DFT results

When SrPt2Cd4 (space group P42/mnm) is calculated with r2SCAN+rVV10, the bulk modulus B is 86 GPa.

When Ti3V2O9 (space group C2/c) is calculated with Boltzmann equation in r2SCAN+U, the wave-like tunneling fraction of the lattice thermal conductivity at 300 K from the Boltzmann transport equation with r2SCAN+U is 14.56 % and the mean relative phonon linewidth at 300 K (BTE, r2SCAN+U) is 2.43 %.

When PbPd2O4 (space group I41/a) is calculated with r2SCAN, the E_form is -0.80 eV/atom.

We ran Boltzmann equation in r2SCAN on zinc-blende beryllium selenide (space group F-43m) and found that its wave-like tunneling fraction of the lattice thermal conductivity at 300 K from the Boltzmann transport equation with r2SCAN is 0.00 %, its max-to-min anisotropy ratio of the phonon thermal conductivity at 300 K from r²SCAN BTE calculations is 1.00, its lattice contribution to the thermal conductivity along the least conducting axis at 300 K, calculated by solving the BTE with the r²SCAN functional is 100.19 W/m-K, its average relative linewidth ⟨Γ/ω⟩ at 300 K from the r2SCAN phonon Boltzmann equation is 0.20 % and its directionally averaged lattice contribution to the thermal conductivity at 300 K (DFT, r2SCAN) is 100.2 W/m-K.

When Ba2V2O7 (space group P-1) is calculated with Boltzmann equation in r2SCAN+U, the wave-like tunneling fraction of the lattice thermal conductivity at 300 K from the Boltzmann transport equation with r2SCAN+U is 29.12 % and the mean phonon Γ/ω (r2SCAN+U, 300 K) is 3.5 %.

We ran r2SCAN on CuSbAs2 (space group I-42d) and found that its V/N is 24.2 Å³ per atom.

When SrSiO3 (strontium metasilicate) (space group R-3m) (temperature: 300, mass of: Sr, mass: 226.0) is calculated with Boltzmann equation in r2SCAN, with Sr's mass set to 226, the Tr(κph)/3 at T = 300 K from the phonon Boltzmann equation at the r2SCAN level, with one atomic species assigned a different mass is 7.28 W/m-K, the largest eigenvalue of κ_lat (r2SCAN, phonon BTE, T = 300 K, one element's mass altered) is 8.76 W/m-K, the smallest principal component of the lattice thermal conductivity tensor at 300 K from the Boltzmann transport equation with r²SCAN and a modified mass for one element is 6.53 W/m-K, the lattice thermal conductivity anisotropy κ_max/κ_min at 300 K with one element's mass changed (BTE, r2SCAN) is 1.34, the direction-averaged κL at 300 K without isotope scattering (r2SCAN phonon BTE, modified atomic mass for one element) is 7.32 W/m-K and the r²SCAN BTE mode-averaged phonon linewidth normalized by frequency at 300 K with mass substitution on one element is 1.81 %.

When HfTaC2 (space group I41/amd) is calculated with r2SCAN, from the optical spectrum, the intraband plasma frequency is 6.14 eV.

We ran Boltzmann equation in r2SCAN on Cu2ZnIn2S5 (space group Cm) and found that its relative coherence contribution to the lattice thermal conductivity at 300 K (r2SCAN) is 1.65 %, its max-to-min anisotropy ratio of the phonon thermal conductivity at 300 K from r²SCAN BTE calculations is 1.12, its lattice contribution to the thermal conductivity along the least conducting axis at 300 K, calculated by solving the BTE with the r²SCAN functional is 7.78 W/m-K, its mean relative phonon linewidth at 300 K (r2SCAN) is 2.1 % and its BTE-calculated mean phonon thermal conductivity κph at 300 K using the r²SCAN functional is 8.17 W/m-K.

When rock-salt LaSb (space group Fm-3m) is calculated with r2SCAN+rVV10, the E_form is -1.52 eV/atom. In experiments on it, the formation enthalpy is -261.1 kJ/mol (300 K, direct-reaction isoperibol calorimetry).

We ran Boltzmann equation in the hybrid HSE06 on spinel cobalt chromite (space group Fd-3m) and found that its coherence fraction κC/κL at 300 K (HSE06, BTE) is 1.12 % and its phonon ⟨Γ/ω⟩ at 300 K (HSE06, BTE) is 0.45 %.

We ran PBEsol on B20 RhSi (space group P213) and found that its ρ_calc is 8.53 g/cm^3, its decomposition energy ΔEd (compound minus competing phases) is 7 meV per atom and its density of states at the Fermi level is 0.13 per eV per atom. In experiments on it, the density is 8.3 g/cm³ (B20).

When La2ThS5 (space group Pnma) is calculated with HSE06, the computed bandgap energy is 2.26 eV.

We ran PBEsol, with independent particles on La3MgN (space group Pm-3m) (gap: HSE06, wavelength: 365, period: 100, width: 30, height: 150) and found that its film refractive index at 365 nm is 1.76 and its Im(ñ) of the film at 365 nm is 1.72.

We ran perturbation theory (r2SCAN) on Sr4SbI5 (space group C2/m) and found that its high-frequency dielectric constant used as input to AMSET is 4.0.

When half-Heusler TiPtSn (temperature: 300) is calculated with HSE06, the lattice thermal conductivity along the c axis at 300 K (BTE, HSE06) is 19.94 W/m-K.